Calculated properties

formula & space group & case & measured & functional & remark & result \\
\hline
Ag3CuNi2Sn2 & Amm2, no. 38 & - & - & SevenNet-0 (machine-learned potential) & - & bulk modulus 88 GPa \\
AuBrO2Sr2 & R-3m, no. 166 & - & - & r2SCAN & - & formation energy -2.25 eV/atom \\
TiNiCuAl & P-6m2 & - & - & PBEsol+DMFT & - & largest lasting moment of a d shell in the paramagnet 0.189 μB; largest instantaneous moment of a d shell 1.641 μB; mass enhancement of the quasiparticles 1.202 \\
BIn3N2P2 & P-4m2, no. 115 & (001) biaxial strain, ε = -1.5% & - & PET-OMAD-S (machine-learned potential) & without LO-TO splitting & highest zone-center phonon frequency 647 cm-1 \\
O6RuScSr2 & Fm-3m, no. 225 & - & O6RuScSr2 (P21/c): ordered moment 1.97 μB (for Ru, 3 K, neutron powder diffraction) & mBEEF & not the ground state & largest spin moment on one atom 2.043 μB \\
SSeZr & P63mc, no. 186 & - & SSeZr (alloy, P-3m1): band gap 1.32 eV (optical absorption) & MS2 & - & calculated band gap 0.97 eV \\
Ag2FeS4Si & Fmm2, no. 42 & - & - & r2SCAN & - & mean electron effective mass 2.06 m_e \\
B2Cu2SSeTe2 & C2, no. 5 & - & - & PET-MAD-S 1.6 (machine-learned potential) & - & volume 18.4 Å³/atom \\